Calculated properties

- ordered Cd0.5Hg0.5BiAs in Pm: optPBE-vdW volume 30 Å³ per atom
- In2BNAs2 in Cm: r²SCAN formation energy -0.1 eV per atom
- ordered Sc0.875Ga0.125N in Cmmm: DSH calculated smallest direct gap 1.543 eV
- Rb2Li2CaZnSe4 in C222, +3.38% shear strain between [010] and [001]: PBE0 calculated smallest direct gap 3.991 eV
- GaAlB3N5 in R3m: r²SCAN (remark: without LO-TO splitting) highest zone-center phonon frequency 1238 cm⁻¹
- NBT in P4mm: LDA+U (remark: doubtful: it relaxed to a cell whose proportions differ from the given one's by over 8%) lowest optical phonon at the zone centre (negative if imaginary) 52.59 cm⁻¹, mean electronic relative permittivity 5.802, long-wavelength refractive index (mean over directions) 2.409, birefringence (extraordinary less ordinary index) -0.031 [measured: NaBiTi2O6 (alloy, R3c): refractive index 2.321 (film, transmission fringes)]
- Ni2SbZn in Fm-3m: GGA-PBEsol volume 13 Å³ per atom
- AgCuF6 in R-3, -1.2% equibiaxial strain in (11-20): HSE (remark: doubtful: two programs disagree under PBEsol) calculated band gap 2.5 eV
- AgIK2O in P4/mmm, with the lattice vectors of K2NaOI: HSE mean distance to the nearest neighbour 2.722 Å, mean distance from the Ag site to its 2 nearest neighbours 2.294 Å
- Cu3La2Pd in Pmm2: MS2 density of states within about 0.2 eV of the Fermi level 0.656 states/eV per atom
- NaRuF6 in R-3, -0.5% biaxial strain in the (0001) plane: HSE (remark: doubtful: it relaxed to a cell whose proportions differ from the given one's by over 8%) net magnetic moment 0.4 μB per atom
- AgInZr2 in Cmmm: PET-OMAD-S (machine-learned potential) volume 20 Å³ per atom
- copper gallium ditelluride in Cm: r²SCAN volume 28 Å³ per atom
- NbNi2TiZn2 in P-3m1: HSE bulk modulus 159 GPa
- Hg5PbS2Te4 in P3m1, with the lattice vectors of CdHg5S2Te4: GGA-PBEsol (remark: without LO-TO splitting) highest zone-center phonon frequency 256 cm⁻¹
- Ag2GaAlO4 in Pnnm: PET-OMAD-S (machine-learned potential) lowest optical phonon at the zone centre (negative if imaginary) 41.13 cm⁻¹, mean lattice thermal conductivity at 300 K 19.19 W/(m K), mean lattice thermal conductivity at 300 K with a single isotope of each element 19.45 W/(m K)